Simulation summary

mBEEF gives Rb$_2$TiF$_4$Cl$_2$ [No. 12] a volume per atom of 22 A^3/atom. HSE06 gives TiCuAl$_5$ [No. 123] a volume per atom of 16 A^3/atom. PET-MAD-S 1.6 (machine-learned potential) gives NiPtCu$_8$ [No. 83] (under biaxial strain of +0.8% in the (001) plane) a volume per atom of 12 A^3/atom. vdW-DF2 predicts that CdHOBr [No. 186] (under biaxial strain of +4.5% in the (0001) plane) has a volume per atom of 19 A^3/atom. r²SCAN predicts that TaMoGe2Si2 [C2/m] has a volume per atom of 15 A^3/atom. WC predicts that Ba$_2$MgF$_6$ [No. 164] has a volume per atom of 14 A^3/atom. r²SCAN predicts that ZrNb5 [C2/m] has a volume per atom of 19 A^3/atom. SevenNet-0 (machine-learned potential) predicts that NaRhS2 [P-3m1] has a volume per atom of 18 A^3/atom. PBEsol gives Ta$_2$Nb$_4$MoW$_5$ [No. 139] a volume per atom of 16 A^3/atom. GFN1-xTB (tight binding) gives SnGe [No. 186] (+0.5% [0001] uniaxial strain) a volume per atom of 28 A^3/atom. MACE-MPA-0 (machine-learned potential) predicts that Sr5SSe4 [I4/mmm] (at 4 GPa) has a volume per atom of 28 A^3/atom. PBEsol predicts that GdLiO$_2$ [No. 166] has a volume per atom of 15 A^3/atom. HSE06 gives Sc$_6$GaN$_7$ [No. 71] a volume per atom of 11 A^3/atom. r²SCAN gives Zr$_4$GaC$_2$S [No. 187] a volume per atom of 16 A^3/atom. r2SCAN+D3(BJ)-ATM gives ZrSn$_2$S$_3$Se$_3$ [No. 156] (under biaxial strain of +1% in the (0001) plane) a volume per atom of 25 A^3/atom. PBEsol predicts that HfTi$_2$GeO$_8$ [No. 35] has a volume per atom of 11 A^3/atom. LDA predicts that hexagonal gallium telluride (+2.4% [1-100] uniaxial strain) has a volume per atom of 30 A^3/atom. Measurements on unstrained GaTe (C2/m) find a volume of 29.94 Å³/atom (diffraction). rVV10 gives Ag$_2$HgSnS$_2$Se$_2$ [No. 42] (under biaxial strain of -2.4% in the (001) plane) a volume per atom of 27 A^3/atom. r²SCAN gives Pd$_2$AuIn$_2$ [No. 156] a volume per atom of 19 A^3/atom. r2SCAN+SOC predicts that In2AlAsSb2 [P3m1] has a volume per atom of 31 A^3/atom. SevenNet-l3i5 (machine-learned potential) predicts that YPd [No. 63] has a volume per atom of 23 A^3/atom. HISS gives Ca$_{10}$CuAg [No. 139] (under biaxial strain of -1.2% in the (110) plane) a volume per atom of 37 A^3/atom. HSE06 gives Na$_3$ZnF$_6$ [No. 12] a volume per atom of 13 A^3/atom. PBEsol predicts that AgCd$_2$GaS$_4$ [No. 121] has a volume per atom of 23 A^3/atom. When AgCd2GaS4 (Pmn21) is measured, the volume is 23.30 Å³/atom (293 K, diffraction). r²SCAN gives CdLaLuSiO$_6$ [No. 146] a volume per atom of 12 A^3/atom. PET-MAD-S 1.6 (machine-learned potential) predicts that PdCdAu2 [F222] has a volume per atom of 17 A^3/atom. mBEEF gives ditungsten carbide [No. 58] a volume per atom of 12 A^3/atom. LDA predicts that CsMg$_4$PAs$_2$ [No. 123] has a volume per atom of 25 A^3/atom. PBEsol gives Ti2TaAl3 [Cmmm] a volume per atom of 16 A^3/atom. PBEsol predicts that Ba$_4$PC [No. 10] has a volume per atom of 43 A^3/atom. r2SCAN+rVV10 predicts that MAX-phase Mo$_2$GaC (under biaxial strain of +2% in the (0001) plane) has a volume per atom of 13 A^3/atom. LDA gives Ba$_2$PdCuSb$_2$ [No. 187] a volume per atom of 28 A^3/atom.